With LAK, we obtain for cubic lead(II) titanate (No. 221) a computed band gap of 2.2 eV.
Calculations on 3C-SiC (F-43m) (+1% biaxial strain in the (111) plane) with hybrid DFT (HSE06) yield a computed band gap of 2.2 eV. As measured, unstrained SiC (β (cubic, diamond-type), F-43m) has a band gap of 2.2 eV.
Calculations on tetragonal Al3GaN4 (No. 115) (at p = 20 GPa) with GW (G0W0@PBE) yield a computed band gap of 4.7 eV. Measurements on Al3GaN4 (alloy, P63mc) find a band gap of 5.2 eV (film, doped, 295 K, photoluminescence).
With HSEsol, we obtain for PbCaTi2O6 (P4/mmm) a computed band gap of 3.3 eV.
With DFT (PBE), we obtain for Zn2SnO4 (Pbam) (+1% biaxial strain in the (001) plane) a computed band gap of 1.0 eV.
With LAK, we obtain for WMoS3Se (P3m1) a computed band gap of 1.0 eV.
With DFT (r2SCAN), we obtain for a 2D sheet of GeSc2Se2Te2 (isotropic in-plane strain of +0.5%) a computed band gap of 0.0 eV.
Calculations on rhombohedral AlBiO3 (No. 160) with HSE06@PBE yield a computed band gap of 4.1 eV.
With HSE06@PBE, we obtain for rhombohedral ZnMgTe2 (No. 160) (at p = 0.5 GPa) a computed band gap of 2.2 eV.
With PBE+D3(BJ), we obtain for hexagonal SnW3S8 (No. 187) a computed band gap of 0.0 eV.
With HSE06@PBE, we obtain for tetragonal hafnium zirconate (No. 88) (under biaxial strain of +4.5% in the (001) plane) a computed band gap of 5.4 eV.
With hybrid DFT (HSE06), we obtain for a sheet of BN (+0.75% biaxial strain in its plane) a computed band gap of 5.6 eV.
Calculations on rock-salt lithium bromide with DFT (PBE) yield a computed band gap of 4.9 eV. As measured, LiBr (Fm-3m) has a band gap of 7.6 eV (rock salt, mostly low-temperature values).
Calculations on orthorhombic lithium orthoantimonate (No. 31) (cell parameters taken from Li3AsO4) with DFT (PBEsol) yield a computed band gap of 2.9 eV.
With DFT (PBEsol), we obtain for rhombohedral WTiNa2O6 (No. 146) (-1.5% strain applied along the [11-20] axis) a computed band gap of 2.0 eV.
With DFT (PBE), we obtain for monoclinic Al4GaYN6 (No. 8) (under biaxial strain of +4.5% in the (100) plane) a computed band gap of 2.4 eV.
With GW (G0W0@PBE), we obtain for tetragonal hafnium germanate (No. 115) a computed band gap of 2.3 eV.
With WC, we obtain for cubic zinc telluride (under biaxial strain of +1.2% in the (001) plane) a computed band gap of 0.8 eV. Experiment gives unstrained ZnTe (F-43m) a band gap of 2.3 eV (bulk).
Calculations on orthorhombic ZnNi2Fe (No. 47) with optB88-vdW yield a computed band gap of 0.0 eV.
With PBEsol0, we obtain for w-indium mononitride a computed band gap of 1.3 eV. Measurements on it find a band gap of 0.7 eV (wurtzite, 298 K, approximate).
Calculations on 2H-gallium monosulfide (under biaxial strain of -1.5% in the (0001) plane) with HSE06@PBE yield a computed band gap of 2.4 eV. Measurements on unstrained GaS (beta polytype, hexagonal, P63/mmc) find a band gap of 2.59 eV (77 K).
With LAK, we obtain for rhombohedral Sc2RuBiO6 (No. 146) a computed band gap of 0.0 eV.
Calculations on hexagonal yttrium(III) nitride (No. 194) with DFT (r2SCAN) yield a computed band gap of 1.1 eV. In experiments on YN (Fm-3m), the band gap is 1.5 eV.
Calculations on a 2D sheet of Ti2SSe2Te with HSEsol yield a computed band gap of 0.0 eV.